Calculated properties

* RbNaO6 (C2/m): r2SCAN DOS within ~0.2 eV of E_F 1.509 states/eV per atom
* intermetallic WMoPt2 (Cmmm): BLYP DOS within ~0.2 eV of E_F 0.911 states/eV per atom, ⟨v_F⟩ 3.692 10⁵ m/s
* A15 niobium-germanium, -1% (111) biaxial strain: SG4 (remark: doubtful: the cells may differ in a second way, such as a distortion that only some of them made, so their differences needn't come from the stated change) DOS within ~0.2 eV of E_F 1.324 states/eV per atom
* Zr2Ti2MoC4 (zirconium titanium molybdenum carbide) (Cm), -4.5% (001) biaxial strain: MS-PBEl DOS within ~0.2 eV of E_F 0.438 states/eV per atom
* intermetallic MoRu3 (Pmm2), ε_[010] = +2%, uniaxial: TASK DOS within ~0.2 eV of E_F 0.866 states/eV per atom, ⟨v_F⟩ 4.978 10⁵ m/s
* VAu (P4/mmm): PBEsol DOS within ~0.2 eV of E_F 1.245 states/eV per atom, ⟨v_F⟩ 3.452 10⁵ m/s, G_VRH 76.62 GPa, E_VRH 204.1 GPa, C11 313.7 GPa, C12 111.8 GPa
* Nb6CuAsP (P-6): vdW-DF-cx DOS within ~0.2 eV of E_F 0.899 states/eV per atom
* cubic titanium carbide, ε_[110] = -1%, uniaxial: HSE06 DOS within ~0.2 eV of E_F 0.092 states/eV per atom
* TaAu3 (Fm-3m): PBEsol+SOC DOS within ~0.2 eV of E_F 0.382 states/eV per atom, ⟨v_F⟩ 5.884 10⁵ m/s
* In2B2NAs3 (Amm2): HSE06 (remark: doubtful: it relaxed to a cell whose proportions differ from the given one's by over 8%) DOS within ~0.2 eV of E_F 0.248 states/eV per atom
* tungsten dioxide (I41/amd): r2SCAN DOS within ~0.2 eV of E_F 0.276 states/eV per atom, energy relative to the rutile phase 137.1 meV/atom
* V3WFe2 (P4/mmm): r2SCAN (remark: doubtful) DOS within ~0.2 eV of E_F 0.736 states/eV per atom, near-E_F spin polarization 24.75 %, largest local magnetic moment (spin contribution) 2.101 μ_B
* intermetallic NiPtAl2 (P4/mmm), +1.5% shear deformation between [100] and [001]: r2SCAN DOS within ~0.2 eV of E_F 0.401 states/eV per atom, ⟨v_F⟩ 6.790 10⁵ m/s, strain-induced change in total energy 1.052 meV/atom, shear stress 1.724 GPa
* intermetallic TaSn2 (P6422): OFR2 DOS within ~0.2 eV of E_F 0.494 states/eV per atom, E − E(Fddd) 123.2 meV/atom
* intermetallic TiMnCo4 (F-43m), +3% biaxial strain parallel to (001), zero out-of-plane strain: AM05 DOS within ~0.2 eV of E_F 1.176 states/eV per atom, near-E_F spin polarization -52.77 %, largest local magnetic moment (spin contribution) 3.315 μ_B
* La2PdAgO6 (lanthanum palladium silver oxide) (R-3), cell parameters taken from La2PdCuO6: r2SCAN DOS within ~0.2 eV of E_F 0.406 states/eV per atom
* palladium silicide (P-62m), ε_[11-20] = +1.5%, uniaxial: WC DOS within ~0.2 eV of E_F 0.209 states/eV per atom
* intermetallic VPd3 (Pm-3m): PBEsol DOS within ~0.2 eV of E_F 1.167 states/eV per atom, near-E_F spin polarization 88.56 %, largest local magnetic moment (spin contribution) 1.270 μ_B
* intermetallic Re5Ni (P4/mmm): PBEsol DOS within ~0.2 eV of E_F 1.007 states/eV per atom
* MgSn2Sb2 (magnesium tin antimonide) (R-3m), cell parameters taken from MgSn2As2: LDA (VWN) DOS within ~0.2 eV of E_F 0.285 states/eV per atom
* Sb2STe2 (Imm2), cell parameters taken from Ga2STe2: LDA DOS within ~0.2 eV of E_F 0.492 states/eV per atom
* intermetallic MnPt3 (P4/mmm): OFR2 (remark: not the ground state) DOS within ~0.2 eV of E_F 1.018 states/eV per atom, ⟨v_F⟩ 4.161 10⁵ m/s, near-E_F spin polarization 45.38 %, largest local magnetic moment (spin contribution) 3.671 μ_B; vs measured: MnPt3 (Pm-3m): ordered moment 3.6 μB (for Mn, 77 K, neutron diffraction with magnetization)
* PtAuO2 (platinum gold oxide) (P2/m): PBEsol DOS within ~0.2 eV of E_F 0.402 states/eV per atom
* TiSiGe (Fdd2), ε_[100] = +2%, uniaxial: r2SCAN DOS within ~0.2 eV of E_F 0.332 states/eV per atom, tension-positive uniaxial stress 4.676 GPa